Calculated properties

formula & symmetry & system & lab value & method & remark & result \\
\hline
tetragonal GaAl2SbAs2 & I-4m2, no. 119 & - & - & PW91 & - & me* 0.07 mₑ \\
hexagonal NiCuAl2 & P-6m2, no. 187 & - & - & PBEsol & - & atomic volume 12.7 Å³ per atom \\
fcc Ag & - & (001)-plane biaxial strain: -0.75% & unstrained Ag (Fm-3m): band gap = 0 eV (a metal, no gap) & r2SCAN & - & theoretical E_gap 0.00 eV \\
tetragonal NbSiAs & P4/nmm, no. 129 & - & resistivity = 410 μΩ cm (300 K) & r2SCAN & doubtful: the k-mesh, or the interpolation on it, may be too coarse & phonon-limited basal-plane resistivity at 300 K 36.48 μΩ cm; phonon contribution to the c-axis resistivity at 300 K 52.83 μΩ cm; λe-ph 0.155; 300 K electron mean free path 13.92 nm \\
rock-salt RbH & Fm-3m & - & a = 6.037 Å (rock salt, X-ray diffraction), density = 2.6 g/cm³ (cubic, 298 K) & PBEsol & - & a-axis length 5.927 angstrom; density 2.759 g/cm^3; mean NN distance 2.963 angstrom \\
rhombohedral BaTiO3 & - & - & BaTiO3 (tetragonal, P4mm): smallest direct gap = 3.05 eV (single crystal, 298 K, from k^2 extrapolation, optical absorption edge) & GW (G0W0@LDA) & - & theoretical direct band gap 4.168 eV \\
tetragonal MgZnO2 & P4/mmm, no. 123 & - & - & AM05+U & - & atomic volume 9.2 Å³ per atom \\
CV2 & P-3m1 & - & - & PBEsol & - & intrinsic resistivity at 300 K 28.1 μΩ cm \\